DFT results

## O4 Ta1 Ti1 (space group I4<sub>1</sub>md)
r2SCAN+U results
volume: 11.4 Å³ per atom

## BaGaAsO (space group P63mc)
r2SCAN results
volume: 23.0 Å³ per atom

## Ag1 I2 Tl1 (space group I4/mcm)
r2SCAN+rVV10 results
volume: 32.9 Å³ per atom
measured: volume = 33.30 Å³/atom (diffraction)

## Ba1 Be1 O4 Si1 (space group Cm)
r2SCAN results
volume: 13.7 Å³ per atom

## BaGdO3 (space group R-3c)
r2SCAN results
volume: 16.7 Å³ per atom

## ZrRuTe (space group F-43m)
r2SCAN results
volume: 20.8 Å³ per atom

## Bi2 Gd3 O8 (space group Cm)
r2SCAN results
volume: 15.6 Å³ per atom

## La1 Sb1 Te1 (space group P4/nmm)
r2SCAN+rVV10 results
volume: 31.1 Å³ per atom

## La4FeOS6 (space group Cm)
r2SCAN results
volume: 22.8 Å³ per atom

## Ag6 F8 Zn1 (space group R-3)
r2SCAN results
volume: 13.7 Å³ per atom

## Al1 O3 Si1 (space group P-31m)
r2SCAN results
volume: 10.7 Å³ per atom

## F12 Mn1 Ta2 (space group P-1)
r2SCAN+U+rVV10 results
volume: 13.6 Å³ per atom